Simulation summary

Q: What does vdW-DF-cx give for BaHgS2 (space group Pmc21)?
A: The mean atomic volume is 27.3 Å3/atom.
As measured, BaHgS2 (Pmc21) has a volume of 27.86 Å³/atom (296 K, diffraction).

Task: estimate the B3LYP result for rocksalt potassium iodide (remark: of the electrons alone, at long wavelengths).
Answer: refractive index 1.61 and birefringence 0.000
In the lab, it shows a refractive index of 1.673 (at 500 nm).

Q: What does vdW-DF-cx give for strontium dinitrate (Sr(NO3)2) (space group Pa-3)?
A: The bulk elastic modulus is 34 GPa.
In the lab, it shows a bulk modulus of 33.66 GPa (293 K, from ultrasonic elastic constants).

Task: estimate the PBE+D3 result for aluminum triiodide (AlI3) (space group P2_1/c).
Answer: mean atomic volume 40.4 Å3/atom
Experimentally, it has a volume of 41.17 Å³/atom (diffraction).

Task: estimate the optB86b-vdW result for Ti2Na2As2O (space group I4/mmm).
Answer: longitudinal wave velocity v_l 5.19 km/s, transverse speed of sound 2.77 km/s and Debye temperature (Θ_D) 349 K

Task: estimate the DFT-r2SCAN result for alpha-caesium chloride.
Answer: energy required to separate the solid into free neutral atoms 3.24 eV/atom
In the lab, CsCl (Pm-3m) shows a cohesive energy of 3.35 eV per atom (from formation heats).

Task: estimate the B3LYP result for Ca10Ge16B6O51 (space group Pba2).
Answer: theoretical E_g 5.04 eV

Q: What does DFT-PBE give for rhombohedral perovskite caesium germanium iodide?
A: The unit-cell parameter a is 8.513 Å and the c-axis length is 10.940 Å.
Experimentally, it has a = 8.358, c = 10.61 Å (293 K, diffraction).

Q: What does vdW-DF-cx give for In2Li2SiSe6 (space group Cc)?
A: The mean atomic volume is 25.0 Å3/atom.
In the lab, it shows a volume of 25.07 Å³/atom (296 K, diffraction).

Q: What does B3LYP give for NdGaO3 (space group Pnma)?
A: The mean atomic volume is 11.9 Å3/atom.
Experiment gives NdGaO3 (Pnma) a volume of 11.44 Å³/atom (diffraction).

Task: estimate the DFT-PBEsol result for A15-type V3Ge.
Answer: elastic stiffness c33 252 GPa, elastic stiffness c44 56.6 GPa and elastic stiffness c66 56.6 GPa
When it is measured, the C44 is 69.78 GPa (single crystal, 300 K, ultrasonic pulse technique).

Q: What does OFR2 give for paraelectric antimony sulphoiodide?
A: The bulk elastic modulus is 17 GPa.

Task: estimate the LAK result for γ-indium(II) selenide.
Answer: E_form -0.74 eV/atom
As measured, it has a formation enthalpy of -118 kJ/mol (at 298 K).

Q: What does r2SCAN+D4 give for CuCsS6 (space group P-1)?
A: The theoretical E_g is 1.07 eV.
When CuCsS6 (P-1) is measured, the band gap is 2.2 eV.

Q: What does r2SCAN+U with independent particles and HSE06's gap, at long wavelengths give for rocksalt cobaltous oxide (space group Fm-3m) (lattice parameters and atomic positions from r2SCAN+U)?
A: The refractive index is 2.15 and the birefringence is 0.0205.
Experimentally, it has a refractive index of 2.33 (B1, at 589 nm).

Q: What does PET-OMat (a learned potential that was trained on PBE), at its own relaxed structure and not DFT's give for B19 TiPd (space group Pmma)?
A: The E_form is -0.55 eV/atom.

Q: What does DFT-HSE06 give for GdPd (space group Cmcm)?
A: The E_form is -0.93 eV/atom.
Experimentally, it has a formation enthalpy of -165 kJ/mol (298 K, high temperature calorimetry).

Task: estimate the r2SCAN0 result for skutterudite CoAs3 (space group Im-3) (on the r2SCAN structure).
Answer: theoretical minimum vertical gap between the valence and conduction bands 1.48 eV
In experiments on CoAs3 (Im-3), the band gap is 0.25 eV (skutterudite, approximate).

Q: What does r2SCANh give for monoclinic copper germanium sulphide?
A: The mean atomic volume is 18.3 Å3/atom.

Task: estimate the DFT-r2SCAN result for cubic mercury difluoride.
Answer: energy required to separate the solid into free neutral atoms 2.33 eV/atom
Experiment gives it a cohesive energy of 2.25 eV per atom (heats of formation).

Task: estimate the r2SCAN0 result for CuAs2O4 (space group P42/mbc).
Answer: spin contribution to the Cu magnetic moment 0.79 μB

Q: What does revPBE+D3 give for 1:2 ordered perovskite barium magnesium niobium oxide?
A: The mean atomic volume is 13.7 Å3/atom.
Experiment gives it a volume of 13.65 Å³/atom (diffraction).

Task: estimate the rev-vdW-DF2 result for spinel LiTi2O4 (space group Fd-3m) (remark: without LO-TO splitting).
Answer: highest phonon wavenumber at q = 0 (without LO–TO splitting) 625 1/cm
As measured, LiTi2O4 (Fd-3m) has a highest zone-centre phonon of 625.4 cm⁻¹ (film, 294 K, polarised Raman scattering).

Task: estimate the HSE06+D3 result for zincblende aluminium nitride.
Answer: E_form -1.57 eV/atom
As measured, AlN (P63mc) has a formation enthalpy of -75.6 kcal/mol (single crystal, 298.15 K, oxygen combustion calorimetry).